Simulation summary

crystal & space group & case & theory & result & lab value \\
\hline
rock-salt ScSb & Fm$\bar{3}$m & - & GGA-PBEsol & formation energy -0.99 eV per atom & formation enthalpy = -224 kJ/mol (298 K, direct synthesis calorimetry) \\
TiMn3 & Cm & - & r²SCAN & bulk modulus 73 GPa & - \\
beta-NaFeO2-type ZnGeN$_2$ & - & - & r²SCAN & magnetic moment 0.00 μB per atom & - \\
KMgP & P4/nmm & - & NEVPT2 & energy of Co²⁺'s ⁴T1(F) band 0.583 eV; energy of Co²⁺'s ⁴T1(P) band 2.16 eV & - \\
Bi$_2$Ti$_4$O$_{11}$ & C2/m & - & r²SCAN & energy of the cheapest swap of two unlike atoms 3.28 eV & - \\
Mg$_3$TeO$_6$ & R$\bar{3}$ & - & HSE & calculated least direct gap 5.42 eV; calculated band gap with spin-orbit coupling 5.18 eV & - \\
AcZn & Pm-3m & (210) surface & r²SCAN & surface energy 0.91 J/m² & - \\
KMn$_5$(SeO$_3$)$_6$ & C2/c & - & r²SCAN+U & formation energy -1.46 eV per atom & - \\
Y$_3$Ni$_3$Si & Cmcm & - & r²SCAN & volume 18.5 Å³ per atom & - \\
Ba$_2$Cu$_3$VS$_6$ & C2/c & - & HSE & calculated band gap 1.69 eV & - \\
HfTi$_2$O$_6$ & Pbcn & - & HSE & calculated least direct gap 4.87 eV; calculated band gap with spin-orbit coupling 4.86 eV & - \\
Cs$_2$HfI$_6$ & Fm$\bar{3}$m & - & r²SCAN & volume 45.7 Å³ per atom & volume = 43.46 Å³/atom (diffraction) \\
Tb$_3$Pt$_4$Si$_4$ & Immm & - & r²SCAN & volume 17.7 Å³ per atom & - \\
Ru2MnSn & Fm-3m & - & r²SCAN & formation energy -0.22 eV per atom & - \\
ZnAlAsSe & R3m & - & DD-r²SCANH with spin-orbit coupling & calculated band gap 2.65 eV & - \\
Ba$_{16}$HfSn$_7$S$_{32}$ & P1 & - & r²SCAN+rVV10 & density 4.37 g/cm³; energy above competing phases 12 meV/atom; cohesive energy 4.69 eV/atom & - \\